{"compound": "iridarsenite (IrAs2)", "space_group": "P21/c", "method": "rev-vdW-DF2", "formation energy per atom [eV/atom]": -0.45}
{"compound": "CuInTe2", "space_group": "I-42d", "method": "r²SCAN", "bulk modulus K [GPa]": 49, "measured": "bulk modulus 36 GPa (chalcopyrite)"}
{"compound": "dilithium tetraborate", "space_group": "I4_1cd", "method": "r²SCAN", "cohesive energy (Ec) [eV/atom]": 6.23}
{"compound": "Ni1 Sb1 Ti1", "space_group": "F-43m", "method": "HSE06+D3", "local spin moment on Ti [Bohr magnetons]": 0.66}
{"compound": "RbBO2", "space_group": "R-3c", "method": "B3LYP", "calculated bandgap energy [eV]": 5.74}
{"compound": "triclinic cupric tungstate", "method": "r2SCANh, Reuss's bound, as under hydrostatic pressure", "bulk modulus K [GPa]": 92, "measured": "bulk modulus 139 GPa (triclinic cuproscheelite, high-pressure powder x-ray diffraction)"}
{"compound": "tephroite (dimanganese silicate)", "method": "PBE0", "C33 [GPa]": 253, "C44 [GPa]": 51.4, "C66 [GPa]": 40.0}
{"compound": "europium hexaboride", "space_group": "Pm-3m", "method": "vdW-DF-cx", "bulk modulus K [GPa]": 156, "measured": "bulk modulus 141 GPa"}
{"compound": "bismuth orthosilicate", "space_group": "I-43d", "method": "PBE0", "bulk modulus K [GPa]": 57}
{"compound": "iron(III) selenite", "space_group": "P6_3/m", "method": "PBE+U", "remark": "in its own antiferromagnetic order", "net spin moment [Bohr magnetons per atom]": 0.00}
{"compound": "B2 titanium nickelide", "method": "vdW-DF-cx", "unit cell dimension a [Å]": 2.975, "measured": "a = 3.01 Å (B2, approximate value, 50 at.% Ni)"}
{"compound": "siderite (FeCO3)", "space_group": "R-3c", "method": "HSE", "calculated direct gap Eg^dir [eV]": 3.80}
{"compound": "B5 Cd1 K3 O10", "space_group": "P2_1/c", "system": "at the r2SCAN geometry", "method": "r2SCANh", "calculated bandgap energy [eV]": 5.38}
{"compound": "In1 Na1 Se2", "space_group": "R-3m", "method": "SCAN", "unit cell dimension a [Å]": 3.986, "c [Å]": 20.793, "measured": "a = 3.972, c = 20.89 Å (CsCl2I type)"}
{"compound": "copper(II) metaarsenite", "space_group": "P4_2/mbc", "method": "LAK", "formation energy per atom [eV/atom]": -1.22}
{"compound": "hexaboron monoxide", "space_group": "R-3m", "method": "vdW-DF2", "unit cell dimension a [Å]": 5.424, "c [Å]": 12.352, "measured": "a = 5.386, c = 12.319 Å (diffraction)"}
{"compound": "Co3Al2Si3O12 garnet", "method": "B3LYP", "formation energy per atom [eV/atom]": -2.62}
{"compound": "Yb2Ni12P7", "space_group": "P-6", "method": "GGA-PBE", "unit cell dimension a [Å]": 9.064, "c [Å]": 3.659, "measured": "a = 9.051, c = 3.658 Å (diffraction)"}
{"compound": "brownmillerite dicalcium ferrite", "method": "r2SCAN+rVV10", "cohesive energy (Ec) [eV/atom]": 5.64}
{"compound": "TiFe", "space_group": "Pm-3m", "method": "r2SCAN-L", "unit cell dimension a [Å]": 2.946, "measured": "a = 2.978 Å (CsCl type, about 50 at% Fe)"}
{"compound": "B2 CoAl", "space_group": "Pm-3m", "method": "PBE+D3", "bulk modulus K [GPa]": 195, "measured": "bulk modulus 162 GPa"}
{"compound": "mixed-valence perovskite CsAuI3", "system": "r2SCAN+rVV10 optimized structure", "method": "r2SCANh", "calculated bandgap energy [eV]": 0.83, "measured": "band gap 1.31 eV"}
{"compound": "rutile titanium(IV) oxide", "space_group": "P4_2/mnm", "method": "DFT-LDA", "remark": "of the electrons alone, at long wavelengths", "refractive index (RI)": 2.82, "Δn": 0.238, "measured": "refractive index 2.71 (rutile, average), size of the birefringence 0.287 (rutile, mean value)"}
{"compound": "Ta2AlC MAX phase", "space_group": "P63/mmc", "method": "rVV10", "C33 [GPa]": 324, "C44 [GPa]": 150, "C66 [GPa]": 106}
{"compound": "C6 Cr23", "space_group": "Fm-3m", "method": "r2SCAN+D3", "net spin moment [Bohr magnetons per atom]": 0.05}
{"compound": "MnP-type chromium monoarsenide", "method": "LAK", "G (polycrystalline average) [GPa]": 67.1, "E_iso [GPa]": 163, "isotropic Poisson's ratio": 0.212, "C11 [GPa]": 175, "C12 [GPa]": 60.3, "C13 [GPa]": 60.5}
{"compound": "1T-chromium ditelluride", "method": "r2SCAN+rVV10", "unit cell dimension a [Å]": 3.837, "c [Å]": 6.116, "measured": "a = 3.796, c = 6.026 Å (1.6 K, neutron powder diffraction)"}
{"compound": "Co1 Sn1 Ti1", "space_group": "F-43m", "method": "optB88-vdW", "net spin moment [Bohr magnetons per atom]": 0.26, "measured": "saturation moment per atom 0.119 μB (C1_b half-Heusler)"}
{"compound": "chalcopyrite CuGaS2", "space_group": "I-42d", "method": "BEEF-vdW", "mean atomic volume [Å3/atom]": 19.6, "measured": "volume 18.72 Å³/atom (diffraction)"}
{"compound": "zinc-blende AlAs", "space_group": "F-43m", "method": "revTPSS", "ωTO(Γ) [cm⁻¹]": 351, "measured": "zone-centre TO phonon 44.2 meV"}
{"compound": "ScSI", "space_group": "Pmmn", "method": "HSE06, corrected for spin-orbit coupling", "calculated bandgap energy [eV]": 2.72}
{"compound": "rhombohedral B4C", "space_group": "R-3m", "method": "vdW-DF2", "longitudinal sound speed cl [km/s]": 13.8, "shear-wave speed [km/s]": 8.77, "Debye temperature [K]": 1460, "measured": "longitudinal speed of sound 13.49 km/s (ceramic, hot pressed, 99.5% dense, ultrasonic), transverse speed of sound 8.9 km/s (300 K), Debye temperature 1370 K (calorimetric)"}